Calculations on Ag1 Bi2 O6 Ru1 (R3) with PBEsol yield a transverse speed of sound in a polycrystal of 1.578 km/s and an elastic Debye temperature of 220.8 K. Calculations on In2AlNSb2 (P3m1) with HSE06 yield a lowest optical phonon at the zone centre (negative if imaginary) of 31.23 cm⁻¹. With SevenNet-0 (machine-learned potential), we obtain for CoNi5Mg2C2 (I4/mmm) a formation energy of -0.15 eV per atom. Calculations on K2 Pt1 Sb2 (Cmcm) with PBEsol yield a lowest optical phonon at the zone centre (negative if imaginary) of 25.06 cm⁻¹. With PBEsol, we obtain for Ir2CuPt (Fm-3m) a formation energy of 0.35 eV per atom. With HSE06, we obtain for Al1 Co1 Ir1 Ti1 (F4̄3m) (remark: without LO-TO splitting) a highest zone-center phonon of 325 cm⁻¹. Calculations on B2 Br1 Ca4 Cl1 O6 (P3m1) with HLE16 yield a mean electronic relative permittivity of 2.731, a long-wavelength refractive index (mean over directions) of 1.653 and a birefringence (extraordinary less ordinary index) of -0.044. With LDA, we obtain for Ba4 P1 Pt1 (P2/m) a density of states within about 0.2 eV of the Fermi level of 0.693 states/eV per atom. With PBEsol, we obtain for chalcopyrite MgSiP₂ (I4̄2d) a bulk modulus of 76 GPa. With PBEsol, we obtain for Ir1 Mo1 Ni1 W1 (Pmmm) (remark: without LO-TO splitting) a highest zone-center phonon of 221 cm⁻¹. With PBEsol, we obtain for Ba1 Nb2 O6 Pb1 (Fm3̄m) (7.5 GPa) a density of states within about 0.2 eV of the Fermi level of 0.289 states/eV per atom. Calculations on Hg4 S1 Se3 (Amm2) (uniaxially strained by -3% along [010]) with r2SCAN yield a longest distance from S to its first shell of neighbours of 2.638 Å and a mean transverse strain of 1.023 %. With MACE-MPA-0 (machine-learned potential), we obtain for Zn2Ga (P-3m1) a volume of 16.5 Å³ per atom. Calculations on Al1 Ga1 Te3 (Cc) with PBEsol (remark: doubtful) yield an electron effective mass of 0.47 electron masses. Measurements on Ga (Cmcm) find a volume of 18.68 Å³/atom (257 K, diffraction). With r2SCAN, we obtain for Ga (Cmcm) a volume of 18.2 Å³ per atom. With r2SCAN, we obtain for Ac1 Cs2 La1 S4 (P2/m) (remark: doubtful) an electron effective mass of 0.57 electron masses. With r2SCAN, we obtain for As1 Ni1 Zn1 (F4̄3m) a volume of 14.7 Å³ per atom. With PET-MAD-S 1.6 (machine-learned potential), we obtain for Cu2 Ge1 Hg1 S3 Se1 (Cm) a formation energy of -0.37 eV per atom. With PET-OMAD-S (machine-learned potential), we obtain for Ag1 N2 P1 (I4̄2d) a formation energy of -0.16 eV per atom. Calculations on Ge2 Lu1 O7 Y1 (C2) with PBEsol (remark: doubtful: the cells may differ in a second way, such as a distortion that only some of them made, so their differences needn't come from the stated change) yield a static dielectric constant of 11.3. Calculations on Ge1 Nb2 Si1 V2 (P4mm) with MACE-MPA-0 (machine-learned potential) (remark: without LO-TO splitting) yield a highest zone-center phonon of 328 cm⁻¹. With GFN1-xTB (tight binding), we obtain for BeTe (F-43m) (-2.25% uniaxial strain along [110]) a volume of 21.1 Å³ per atom. Calculations on B6 Cu1 Ni5 (Cm) with LDA yield a density of states within about 0.4 eV of the Fermi level of 0.267 states/eV per atom. Calculations on Cd2 Cl2 F4 In1 Tl1 (I4mm) (4 GPa) with GW (G₀W₀@HSE06) yield a computed band gap of 4.00 eV. With HISS, we obtain for Cd2 S1 Se1 (I4₁/amd) (+1.5% (001) biaxial strain) a computed smallest direct gap of 1.772 eV, an energy relative to the unstrained cell of 3.808 meV/atom and a mean in-plane stress, positive in tension of 1.829 GPa. Calculations on HfZrSi4C6 (Cm) with PBEsol yield a volume of 12.0 Å³ per atom. Calculations on Mo3 S2 Se3 Te1 (Cm) with r2SCAN+SOC yield a hole mass (harmonic mean over directions) of 0.991 m_e. As measured, Li1 Mg1 O4 V1 (Cmcm) at ambient pressure has a band gap of 3.43 eV (powder, UV-Vis diffuse reflectance). Calculations on Li1 Mg1 O4 V1 (Cmcm) (5 GPa) with LDA yield a computed band gap of 3.29 eV. Calculations on As2 S1 Te2 (R3̄m) (2 GPa) with rev-vdW-DF2 yield a lowest optical phonon at the zone centre (negative if imaginary) of 54.26 cm⁻¹, a mean lattice thermal conductivity at 300 K of 2.357 W/(m K), a lattice thermal conductivity across the c axis at 300 K of 2.933 W/(m K) and a mean lattice thermal conductivity at 300 K with a single isotope of each element of 2.367 W/(m K). With HSE12s, we obtain for cubic perovskite BaMoO₃ (uniaxially strained by +1% along [001]) a computed band gap of 0.00 eV. With HSE06, we obtain for TaWAl2 (Pm) a formation energy of -0.19 eV per atom. With r2SCAN, we obtain for Ga1 Nb1 Pt6 (P4/mmm) a density of states within about 0.2 eV of the Fermi level of 0.275 states/eV per atom.